First-principles data

1. LaGaOSe2 (space group Pca21), neutral O vacancy, 40-atom cell: MS1 computed largest gap near EF 0.846 eV, computed E_LUMO − E_HOMO 0.639 eV
2. Sr3Al2Hf3O12 (space group R3), neutral Hf-on-Al antisite (site 2 of 2), 40-atom cell: HISS (remark: doubtful: the moment doesn't fit the electron count, so bands are partly filled on this k-mesh) computed largest gap near EF 6.484 eV, computed E_LUMO − E_HOMO 0.000 eV, total magnetization of the cell 0.758 Bohr magnetons, maximum site-projected spin moment 0.084 Bohr magnetons
3. ilmenite-type MgGeO3 (space group R-3), Ru substituting for Ge, 12.5% Ru: sX-LDA computed largest gap near EF 2.435 eV, computed E_LUMO − E_HOMO 2.435 eV, total magnetization of the cell 2 Bohr magnetons, maximum site-projected spin moment 1.800 Bohr magnetons; vs experiment: undoped MgGeO3 (Pbca): optical gap 5.68 eV (polycrystal, 295 K, diffuse reflectance)
4. YSc5Ga2N8 (space group Cm): TASK computed largest gap near EF 1.456 eV, computed E_LUMO − E_HOMO 1.456 eV
5. Mg2SiO4 (space group Fd-3m), Co substituting for Mg, 1 in 16: DFT-HSE06 (remark: doubtful) computed largest gap near EF 2.746 eV; vs experiment: undoped Mg2SiO4 (forsterite, Pnma): band gap 8.7 eV (300 K, normal-incidence specular reflectance)
6. S2 Sn1 Sr1 (space group Pmc2_1, #26), Br substituting for S (Br_S) (next to 4 Sn and 2 Sr), 1 in 16: DFT-HSE06 computed largest gap near EF 0.339 eV, computed E_LUMO − E_HOMO 0.000 eV
7. As2 Ca1 Ga2 O7 (space group R32, #155), S substituting for O (S_O) (2-fold site), 14.3% S: HISS computed largest gap near EF 4.686 eV, computed E_LUMO − E_HOMO 4.686 eV
8. Ba2 H1 O6 Os1 (space group Cm, #8): HSEsol (remark: not the ground state; doubtful) computed largest gap near EF 1.308 eV
9. Al1 As6 B3 Ga2 (space group Cm, #8), neutral native B interstitial (B_i), 48-atom cell: DFT-HSE06 computed largest gap near EF 0.270 eV, computed E_LUMO − E_HOMO 0.270 eV, total magnetization of the cell 1 Bohr magnetons, maximum site-projected spin moment 0.174 Bohr magnetons
10. Cd1 Se1 Te1 Zn1 (space group P1, #1), neutral missing Zn atom (V_Zn) (site 2 of 4), 32-atom cell: DFT-PBEsol computed largest gap near EF 0.752 eV, computed E_LUMO − E_HOMO 0.000 eV
11. In3 N6 Sc2 Y1 (space group Cm, #8), O substituting for N (O_N) (next to 3 In, 1 Sc and 2 Y), 8.33% O: rSCAN computed largest gap near EF 1.313 eV, computed E_LUMO − E_HOMO 0.000 eV
12. FrNa2SbS4 (space group I-42m), P substituting for Sb, 1 in 4: DFT-PBEsol computed largest gap near EF 1.974 eV, computed E_LUMO − E_HOMO 1.974 eV
13. AuSnSbTe3 (space group P21/m), Cl substituting for Te (next to 3 Au, 1 Sb and 2 Sn), 1 in 12: DFT-HSE06 computed largest gap near EF 0.573 eV, computed E_LUMO − E_HOMO 0.000 eV
14. Ag2HgBr2I2 (space group P2): DSH computed largest gap near EF 2.943 eV, computed E_LUMO − E_HOMO 2.943 eV
15. Al1 Ga4 In1 N6 (space group R3, #146): DFT-HSE06 computed largest gap near EF 2.995 eV, computed E_LUMO − E_HOMO 2.995 eV
16. I4 Rb1 Tl3 (space group Cmmm, #65): DFT-HSE06 computed largest gap near EF 2.845 eV, computed E_LUMO − E_HOMO 2.845 eV
17. Pb3 S4 Sn1 (space group Pmn2_1, #31), neutral missing Pb atom (V_Pb) (site 1 of 2), 32-atom cell: DFT-r2SCAN computed largest gap near EF 0.513 eV, computed E_LUMO − E_HOMO 0.513 eV
18. La1 Mo2 O8 Rb1 (space group P4/nnc, #126), neutral missing O atom (V_O), 24-atom cell: N12-SX computed largest gap near EF 3.050 eV, computed E_LUMO − E_HOMO 2.511 eV
19. Ba3 Cl1 In1 Se4 (space group I4/mcm, #140), neutral missing Ba atom (V_Ba) (9-fold site), 36-atom cell: N12 (remark: doubtful: the moment doesn't fit the electron count, so bands are partly filled on this k-mesh) computed largest gap near EF 2.349 eV, computed E_LUMO − E_HOMO 0.000 eV
20. Cu2CdSiSe4 (space group Pmn21), B substituting for Si, 1 in 4: DFT (LDA) computed largest gap near EF 0.407 eV, computed E_LUMO − E_HOMO 0.000 eV
21. zinc-blende MgSe, Mn substituting for Mg (Mn_Mg), 1 in 27: DFT-HSE06 computed largest gap near EF 3.372 eV, computed E_LUMO − E_HOMO 3.372 eV, total magnetization of the cell 5 Bohr magnetons, maximum site-projected spin moment 4.563 Bohr magnetons; vs experiment: undoped MgSe (zincblende, F-43m): band gap 4.0 eV
22. K2 S3 Ti1 (space group C2/c, #15), Bi substituting for Ti (Bi_Ti), 1 in 4: HLE16 (remark: doubtful: the moment doesn't fit the electron count, so bands are partly filled on this k-mesh) computed largest gap near EF 0.842 eV, computed E_LUMO − E_HOMO 0.000 eV
23. Bi1 In1 O3 (space group Pnma, #62), Al substituting for In (Al_In), 1 in 8: DFT-HSE06 computed largest gap near EF 3.835 eV, computed E_LUMO − E_HOMO 3.835 eV
24. Cd4 Hg1 S4 Se1 (space group P1, #1), Sb substituting for S (Sb_S) (site 4 of 4), 1 in 16: BEEF-vdW (remark: doubtful: the moment doesn't fit the electron count, so bands are partly filled on this k-mesh) computed largest gap near EF 0.315 eV, computed E_LUMO − E_HOMO 0.000 eV
25. Cd4HgS2Se3 (space group P1), neutral Se vacancy (site 2 of 3), 30-atom cell: DFT (LDA) computed largest gap near EF 0.752 eV, computed E_LUMO − E_HOMO 0.752 eV
26. Ba2OsBiO6 (space group R-3), Cl substituting for O, 1 in 18: DFT-HSE06 (remark: not the ground state) computed largest gap near EF 1.387 eV, computed E_LUMO − E_HOMO 1.387 eV, total magnetization of the cell 8 Bohr magnetons, maximum site-projected spin moment 1.650 Bohr magnetons
27. MgGeP2 (space group I-42d), Se substituting for Mg, 1 in 8: N12-SX computed largest gap near EF 1.716 eV, computed E_LUMO − E_HOMO 1.716 eV; vs experiment: undoped MgGeP2 (sphalerite, F-43m): band gap 2.0 eV
28. Hf1 Mg2 O4 (space group Fd-3m, #227): TPSS computed largest gap near EF 4.721 eV, computed E_LUMO − E_HOMO 4.721 eV
29. Ag1 As1 O1 S1 (space group P2_1, #4), neutral missing Ag atom (V_Ag) (site 2 of 2), 32-atom cell: DFT-HSE06 computed largest gap near EF 2.437 eV, computed E_LUMO − E_HOMO 0.000 eV
30. RbScTl2Cl6 (space group R3), Ni substituting for Tl (site 1 of 2), 1 in 6: BLYP (remark: doubtful) computed largest gap near EF 0.949 eV
31. B-Nb2O5 (space group C2/c, #15), vanadium substituting for Nb, 5% V: DFT-HSE06 computed largest gap near EF 3.776 eV, computed E_LUMO − E_HOMO 3.776 eV; vs experiment: undoped Nb2O5 (phase not stated): band gap 3.41 eV
32. O12 Sc6 Te1 (space group R-3, #148): DD-r²SCANH computed largest gap near EF 6.497 eV, computed E_LUMO − E_HOMO 6.497 eV